First-principles data

ScAlZrO5 (Amm2), at 6 GPa
functional: MACE-MPA-0 (machine-learned potential)
atomic volume: 12.3 Å³ per atom

SrY2SnO6 (R32), on the lattice of SrBi2SnO6
functional: HSE06@PBE
calculated direct band gap: 2.882 eV

hexagonal WSi2 (P6222), +0.75% biaxial strain in the (10-10) plane
functional: PET-OMAD-S (machine-learned potential)
atomic volume: 13.5 Å³ per atom
measured: unstrained WSi2 (I4/mmm): volume 13.48 Å³/atom (diffraction)

TaNbC2 (P-6)
functional: DFT (PBE)
density of states N(E) averaged over approximately EF ± 0.4 eV: 0.534 states/eV per atom

Sn3SeS5, isolated sheet
functional: DFT (PBEsol)
remark: doubtful
ionization potential: 6.50 eV

B20 manganese silicide
functional: PW91
density of states N(E) averaged over approximately EF ± 0.2 eV: 0.628 states/eV per atom
near-EF spin polarization: -44.09 %
maximum local spin moment: 0.972 μB
measured: ordered moment 0.4 μB (cubic B20, for Mn, helimagnetic ordered state)

Bi2ScFeO6 (R3)
functional: SevenNet-l3i5 (machine-learned potential)
G_VRH: 45.59 GPa
Hill-averaged Young's modulus: 119.2 GPa
single-crystal elastic constant C11: 199.7 GPa
single-crystal elastic constant C12: 108.2 GPa
single-crystal elastic constant C13: 55.55 GPa
single-crystal elastic constant C33: 130.7 GPa

ordered Sb2S1.5Se0.5Te, isolated sheet
functional: HSE06 hybrid DFT
calculated direct band gap: 1.421 eV

PbGePAs (R3m)
functional: rev-vdW-DF2
atomic volume: 24.6 Å³ per atom

ordered Sc0.5In0.5N (R-3m), at 6 GPa
functional: rev-vdW-DF2
atomic volume: 11.7 Å³ per atom

Fe3NiB2 (Fmm2)
functional: DFT (PBEsol)
net magnetization: 0.97 μB per atom

Al4PAs3 (P3m1)
functional: DFT (PBE)
calculated bandgap: 1.64 eV

ordered W0.5Mo0.5 (Cmmm), +2% biaxial strain in the (001) plane
functional: DFT (PBE)
strain energy per atom: 17.00 meV per atom
half-trace of the in-plane stress tensor (compression negative): 8.476 GPa

Tl2CdSe2O6 (R-3m)
functional: revTPSS
remark: doubtful
electron effective mass m*: 0.75 m_0

FeCoPt2B4 (Pm), +0.8% biaxial strain in the (100) plane
functional: MACE-MPA-0 (machine-learned potential)
remark: doubtful: it relaxed to a cell whose proportions differ from the given one's by over 8%
atomic volume: 9.9 Å³ per atom

Fe2PtNi (Pmmm)
functional: WC
net magnetization: 1.58 μB per atom